Simulation summary

## monoclinic NbLaBa2O6 (C2/m), (010) slab, t_film = 6.1 Å
PBEsol results
average nearest-neighbor distance ⟨dNN⟩: 2.126 Å
z_max − z_min of the slab's atomic positions: 4.897 Å
smallest interatomic separation: 1.834 Å

## orthorhombic Ti2HfN3 (Immm), (001) slab, t_film = 4.6 Å
PBEsol results
surface energy: 3.11 J m⁻²

## monoclinic Bi3Sb (Cm), (010) slab, t_film = 4.5 Å
PBE results
surface energy: 0.22 J m⁻²

## In2GaSb3 (Imm2), (010) surface, 13.5 Å film
PBE+D3 results
E_vac − E_CBM: 4.14 eV

## TaWS3Se (P3m1), P substituting for Se (next to 3 W), 1 in 6
LDA results
DOS within ~0.4 eV of EF: 0.447 states/eV per atom

## monoclinic ordered Pt2Ge0.5Si0.5 (C2/m), (100) slab, t_film = 6.6 Å
PBE results
remark: doubtful
DOS within ~0.2 eV of EF: 0.216 states/eV per atom

## rhombohedral germanium monoselenide
MACE-MPA-0 (machine-learned potential) results
formation energy: -0.22 eV per atom
observed: GeSe (Pnma): formation enthalpy -50.3 kJ/mol (298.15 K)

## monoclinic ordered Ge0.5Si0.5O2 (C2), (001) slab, t_film = 12.7 Å
rigid-ion Morse (force field) results
remark: doubtful
surface energy: 1.75 J m⁻²

## 6H-zinc(II) sulfide (P6_3mc), neutral Zn vacancy (site 3 of 3), supercell of 36 atoms
LDA results
net magnetic moment of the simulation cell (spin only): 0.001 μB
maximum local spin moment: 0.000 μB

## orthorhombic ordered Ga0.8Al0.2As (Imm2)
PBE results
cell volume per atom: 23.9 Å^3/atom

## monoclinic ordered In0.5Ga0.5P0.5As0.5 (Cm)
PBEsol results
unit-cell parameter a: 13.44 Å
cell parameter along the b axis: 4.066 Å
c: 7.090 Å
interaxial angle β in the conventional cell: 99.80 deg

## orthorhombic ordered Mg0.75Zn0.25S (Cmmm)
SevenNet-0 (machine-learned potential) results
formation energy: -1.18 eV per atom

## trigonal WSSe (P-3m1), Cl-for-Se substitution, site fraction 1/8
PBE+D3(BJ) results
ΔE_sub: 1.01 eV

## α-silicon nitride, O-for-N substitution (site 1 of 4), site fraction 1/16
MACE-MPA-0 (machine-learned potential) results
ΔE_sub: -1.56 eV

## rhombohedral GeSb2Se2Te2 (R3m), neutral Se-on-Sb antisite (next to 3 Sb and 3 Se), 28-atom supercell, referenced to the pure elements
LDA results
remark: doubtful: it includes the strain energy of another functional's geometry
E_form: 0.30 eV

## monoclinic GeSi2O6 (C2), neutral Ge vacancy, 36-atom supercell, referenced to the pure elements
LDA results
remark: doubtful: it includes the strain energy of another functional's geometry
E_form: 13.07 eV

## V2RuFe (P4/mmm), (110) surface, 6.2 Å film
PBEsol results
surface energy: 2.74 J m⁻²

## orthorhombic Ni3Pt (Cmmm), Cu-for-Ni substitution (next to 8 Ni and 4 Pt), doped with 4.17% copper
PBEsol results
DOS within ~0.4 eV of EF: 1.476 states/eV per atom
spin polarisation near the Fermi level: -52.26 %
maximum local spin moment: 0.783 μB

## monoclinic ordered Si0.5Ge0.5 (Cm), neutral Si vacancy (next to 2 Ge and 2 Si), in the germanium-rich limit, using a cell of 30 atoms
LDA results
E_form: 3.27 eV

## rhombohedral BiSbSe2Te (R3m), I-for-Te substitution, site fraction 1/7
LDA results
remark: doubtful: it includes the strain energy of another functional's geometry
ΔE_sub: -0.09 eV

## Ge5STe4 (Cm), (010) surface, 6.1 Å film
LDA results
remark: doubtful: it includes the strain energy of another functional's geometry
surface energy: 0.52 J m⁻²

## NaLiC2 (Imm2), Mg substituting for Li, 1 in 8
PBE results
ΔE_sub: 1.19 eV

## wurtzite indium(III) phosphide
HSE06@PBE results
calculated energy band gap: 1.15 eV
observed: InP (P63mc): band gap 1.42 eV (nanostructure, 300 K, photoluminescence)

## monoclinic AgAuNi2 (C2/m), (010) slab, t_film = 5.5 Å
EAM (force field) results
surface energy: 1.32 J m⁻²

## BiRh, (10-10)-oriented film, ca. 7 Å thick, outermost bismuth exchanged for zinc
PBEsol results
remark: doubtful
DOS within ~0.2 eV of EF: 0.532 states/eV per atom

## hexagonal IrLi (P-6m2), (11-20) slab, t_film = 6.6 Å
RPBE results
remark: doubtful: it includes the strain energy of another functional's geometry
surface energy: 1.68 J m⁻²

## orthorhombic PdS2 (Pbca)
rVV10 results
unit-cell parameter a: 5.588 Å
cell parameter along the b axis: 5.662 Å
c: 7.527 Å
observed: a = 5.46, b = 5.541, c = 7.531 Å (powder, on the paper's own axes)

## NaNbO3 (R3c), (11-20) surface, 10.8 Å film
LDA results
calculated energy band gap: 2.59 eV
observed: bulk NaNbO3 (Pbcm): band gap 3.48 eV

## RuCo2Ni2 (R-3m), Mn substituting for Ni, 12.5% Mn
PBE results
unit-cell parameter a: 2.565 Å
c: 30.91 Å
doped-site bond distance d_avg, averaged over the 12 nearest neighbours: 2.571 Å
change in cell volume per atom: 0.710 %

## TaMoN2, (10-10) film, about 8 Å thick, with As for the outermost N
r2SCAN results
DOS within ~0.2 eV of EF: 0.536 states/eV per atom

## trigonal GeSi3C3Sn (P3m1), neutral Si-on-C antisite (site 3 of 3), supercell of 32 atoms
optB86b-vdW results
DOS within ~0.4 eV of EF: 0.144 states/eV per atom

## hexagonal AgPt (P-6m2), (11-20) slab, t_film = 5.6 Å
PBE results
surface energy: 1.39 J m⁻²